DFT results

When LaCoO3 (C2/c) is measured, the volume is 11.11 Å³/atom (diffraction). At the r2SCAN+U level, lanthanum cobaltate (C2/c) shows an atomic volume of 11.9 Å3/atom.
At the r2SCAN+U level, LuCu7O12 (Im-3) shows an atomic volume of 9.4 Å3/atom.
Experiment gives Y2Cu2O5 (Pna21) a volume of 13.07 Å³/atom (diffraction). According to r2SCAN+U, Y<sub>2</sub>Cu<sub>2</sub>O<sub>5</sub> (Pmmn) has an atomic volume of 13.9 Å3/atom.
According to r2SCAN+rVV10, Cu3Nb2N3S (P1) has an atomic volume of 11.9 Å3/atom.
According to r2SCAN, Cu<sub>3</sub>ZnO<sub>4</sub> (P-4m2) has an atomic volume of 11.0 Å3/atom.
According to r2SCAN, Sc2FeRh4AlB2 (Pmc21) has an atomic volume of 12.9 Å3/atom.
According to r2SCAN+rVV10, Sc<sub>3</sub>TiMnP<sub>5</sub> (P6<sub>3</sub>/mmc) has an atomic volume of 17.1 Å3/atom.
At the r2SCAN level, Y<sub>5</sub>Pt<sub>3</sub> (Amm2) (spin-paired calculation) shows an atomic volume of 25.4 Å3/atom.
According to r2SCAN+rVV10, Hf<sub>2</sub>O<sub>3</sub>Se (P2<sub>1</sub>/m) has an atomic volume of 14.2 Å3/atom.
At the r2SCAN level, MgNi<sub>15</sub>Ge<sub>4</sub> (P4/mmm) shows an atomic volume of 11.2 Å3/atom.
According to r2SCAN, Sc2ZrTaN5 (P-1) has an atomic volume of 12.5 Å3/atom.
At the r2SCAN+U level, Na<sub>4</sub>Mn<sub>3</sub>SiO<sub>7</sub> (P3) shows an atomic volume of 14.6 Å3/atom.
At the r2SCAN+rVV10 level, Au2Sc2SnS4 (Amm2) shows an atomic volume of 22.1 Å3/atom.
At the r2SCAN+rVV10 level, CuInO(AsO4) (C2/c) shows an atomic volume of 12.6 Å3/atom.
According to r2SCAN, CaCo<sub>3</sub>Cu<sub>5</sub> (P6/mmm) has an atomic volume of 13.9 Å3/atom.
According to r2SCAN, YZrNi<sub>2</sub>Si<sub>2</sub> (P2<sub>1</sub>/m) has an atomic volume of 16.1 Å3/atom.